With rVV10, we obtain for substitutional chromium on the molybdenum site in MoWS$_2$Te$_2$ (space group P$\bar{6}$m2) (under -1.6% of biaxial strain in the (0001) plane (on the ordered crystal's own axes), 1 in 4) a calculated energy of the lowest unoccupied state relative to the highest occupied state of 0.000 eV.
With r2SCAN meta-GGA, we obtain for HfTe$_2$ (space group P$\bar{3}$m1) (remark: doubtful: it includes the strain energy of another functional's geometry) a formation energy from the elements of -0.96 eV/atom.
With r2SCAN meta-GGA, we obtain for Sb substituting for Ge (next to 4 Ge) in Ge2Si (space group I-4m2) (1 in 20) a ΔE$_{sub}$ of 1.09 eV.
With PBEsol+D3(BJ), we obtain for S (11$\bar{2}$0) (space group Pm$\bar{3}$m) (12.5 Å film) a near-Fermi-level density of states (DOS, window half-width ≈ 0.2 eV) of 0.469 states/eV per atom.
With revTPSS, we obtain for substitutional mercury on the indium site (site 4 of 5) in AlIn$_5$N$_6$ (space group Cm) (1 in 15) (remark: doubtful: the moment doesn't fit the electron count, so bands are partly filled on this k-mesh) a M$_{tot}$ per cell of 0.722 Bohr magnetons and a maximum spin magnetic moment on a single atom of 0.102 Bohr magnetons.
Calculations on a neutral hydrogen interstitial in AlB2-type MnB$_2$ (24-atom cell, Mn-rich) with PET-OMat-S (machine-learned potential) yield a formation enthalpy of 2.28 eV.
Calculations on Al$_4$PAs$_2$Sb (space group P3m1) with r²SCAN+D3(BJ) yield a directionally averaged hole effective mass (harmonic mean) of 0.289 m0.
Calculations on the (10-10) surface of wurtzite InP (space group P63mc) (3.6 Å film) with HSE06@PBE yield an electron affinity of 3.13 eV. Experimentally, InP (F-43m) has an electron affinity of 4.35 eV.
With GGA-PBE, we obtain for Fe$_4$CaSrAs$_4$ (space group Cmmm) a mean atomic volume of 17.6 Å³ per atom.
With DFT-LDA, we obtain for PbGeO$_3$ (space group Cm) a formation energy from the elements of -1.54 eV/atom.
Calculations on Ga$_4$N$_3$As (space group Amm2) with GGA-PBEsol yield a mean atomic volume of 13.9 Å³ per atom.
Calculations on Mo$_2$Ta (space group Fmmm) with MACE-MPA-0 (machine-learned potential) yield a mean atomic volume of 16.5 Å³ per atom.
With GGA-PBE, we obtain for ordered Hf$_{0.5}$Ti$_{0.5}$O$_2$ (space group P2$_1$) (remark: doubtful: it includes the strain energy of another functional's geometry) a formation energy from the elements of -3.25 eV/atom. Experimentally, HfTiO4 (orthorhombic alpha-PbO2 type, disordered, Pbcn) has a formation enthalpy of -2034 kJ/mol (powder, 298 K, oxide-melt solution calorimetry with tabulated oxide enthalpies).
With PW91, we obtain for CdPbSeTe (space group R3m) (under -0.5% of biaxial strain in the (0001) plane) a calculated energy of the lowest unoccupied state relative to the highest occupied state of 0.100 eV.
Calculations on a neutral ruthenium-on-tungsten antisite in RuW (space group P$\bar{6}$m2) (36-atom cell, Ru-rich) with PET-OMAD-S (machine-learned potential) yield a formation enthalpy of -0.36 eV.
Calculations on NiCoRu$_2$ (110) (space group Pmmm) (4.2 Å film) with GGA-PBEsol yield an average nearest-neighbor distance ⟨d$_{NN}$⟩ of 2.441 Å, a film thickness (nucleus to nucleus) of 2.059 Å and a minimum nearest-neighbour distance of 2.409 Å.